Computed values

We ran PBEsol on Cd5SSe3Te2Zn (Cm) and found that its K_0 is 50 GPa.
When Ga4S2SeTe (Cm) is calculated with rVV10, the K_0 is 29 GPa.
We ran r²SCAN on Zr3TiN4O2 (Amm2) (remark: doubtful) and found that its electron band mass is 0.39 m_e.
When Br3ClRb4 (Pm-3m) is calculated with HSE06, the theoretical direct band gap is 5.522 eV.
When InAl2Bi3 (Imm2) is calculated with PET-OMat-S (machine-learned potential), the modulus of rigidity (Hill average) is 18.29 GPa, the VRH Young's modulus is 46.77 GPa, the Poisson's ratio (Voigt–Reuss–Hill average) is 0.279, the polycrystalline longitudinal elastic wave velocity v_l is 3.109 km/s, the polycrystalline transverse sound velocity is 1.721 km/s and the Debye temperature from elastic wave velocities is 173.4 K.
We ran r²SCAN50 on AlInO6SnSr (R3) and found that its cell volume per atom is 11.7 Å3/atom.
We ran HSE06 on C2MgMnO6 (R-3) and found that its theoretical E_gap is 5.55 eV.
We ran PET-MAD-S 1.6 (machine-learned potential) on CuF2Na (P63/mmc) and found that its cell volume per atom is 11.5 Å3/atom.
When C4Si3Ta (P3m1) is calculated with r²SCAN, the cell volume per atom is 11.3 Å3/atom.
We ran LDA on Bi2GaIn2P (P3m1) (remark: doubtful: it includes the strain energy of another functional's geometry) and found that its formation energy is 0.03 eV per atom.
When CdNi2Zr (P4/mmm) is calculated with HSE06, the K_0 is 110 GPa.
When CrH5K2 (P4/mmm) is calculated with HSE06 (remark: not the ground state), the theoretical E_gap is 3.41 eV.
When AgCuHf (P4/nmm) is calculated with TM, the near-Fermi-level density of states (DOS, window half-width ≈ 0.2 eV) is 0.526 states/eV per atom.
We ran PBEsol on AgF6GaSn (P312) and found that its electron band mass is 0.57 m_e.
We ran vdW-DF on Cu3Ga2Zn (P4/mmm) and found that its near-Fermi-level density of states (DOS, window half-width ≈ 0.2 eV) is 0.217 states/eV per atom.
When F6MgPb (R-3) is calculated with r²SCAN (remark: without LO-TO splitting), the top zone-centre optical mode is 566 1/cm.
When MgMn3Se3Te (P3m1) is calculated with PBEsol (remark: not the ground state), the formation energy is -0.34 eV per atom.
When Pd2PtCu (P4/mmm) (on the lattice of Pd2PtAu) is calculated with SevenNet-0 (machine-learned potential) (remark: without LO-TO splitting), the top zone-centre optical mode is 118 1/cm.
When SnGe (P-3m1) (+1.6% biaxial strain in the (0001) plane, other dimensions held) is calculated with GFN1-xTB (tight binding), the strain energy is 4.866 meV atom⁻¹ and the ⟨σ_∥⟩ (tension positive) is 1.663 GPa.
We ran HISS on CrIrTa2 (P4/mmm) and found that its wavenumber of the lowest-lying optical phonon at the Brillouin zone centre (negative if imaginary) is 115.7 1/cm.
When Mg6TiO8 (Fm-3m) (+0.75% uniaxial strain along [001]) is calculated with r²SCAN+rVV10, the strain energy is 0.310 meV atom⁻¹ and the σ (uniaxial, tension positive) is 1.642 GPa.
We ran B1WC on beryllium selenide (P42/mnm) and found that its cell volume per atom is 17.6 Å3/atom.
When Mg4Te5Zn (I-4m2) is calculated with PET-OMat-S (machine-learned potential), the wavenumber of the lowest-lying optical phonon at the Brillouin zone centre (negative if imaginary) is 34.70 1/cm, the mean κ_lat (T = 300 K) is 8.396 W m-1 K-1, the lattice thermal conductivity κ_⊥ (normal to c) at 300 K is 9.330 W m-1 K-1 and the average lattice thermal conductivity of the isotopically pure crystal at 300 K is 8.642 W m-1 K-1.
When PtRhSc2 (P4/mmm) is calculated with RPA@r²SCAN, the formation energy is -1.13 eV per atom.
In the lab, CaN2Sn (R-3m) shows a band gap of 2.3 eV (UV-vis diffuse reflectance). When CaN2Sn (I-42d) is calculated with HSE06, the theoretical direct band gap is 2.399 eV.
When LiCuGa2Se4 (I-42m) (+0.5% uniaxial strain along [100]) is calculated with PET-OMAD-S (machine-learned potential), the strain energy is 0.073 meV atom⁻¹ and the σ (uniaxial, tension positive) is 0.208 GPa.
We ran HSE06 on Nb2In (I4/mmm) (remark: without LO-TO splitting) and found that its top zone-centre optical mode is 210 1/cm.
When SiTiW (Pnma) is calculated with r²SCAN, the cell volume per atom is 15.2 Å3/atom.
Experiment gives AlCu2Ti (Fm-3m) a volume of 13.66 Å³/atom (diffraction). When AlCu2Ti (P4/nmm) is calculated with LDA, the cell volume per atom is 12.9 Å3/atom.
We ran PET-OMat-S (machine-learned potential) on CuGe2Sb2As (Cm) and found that its cell volume per atom is 26.6 Å3/atom.
When Cu2SnGeO6 (Pmm2) is calculated with r²SCAN+D3(BJ) (remark: not the ground state), the formation energy is -1.25 eV per atom.
We ran PET-MAD-S 1.6+D3(BJ) (machine-learned potential) on Se2Te (C2) (remark: doubtful: it relaxed to a cell whose proportions differ from the given one's by over 8%) and found that its cell volume per atom is 28.8 Å3/atom.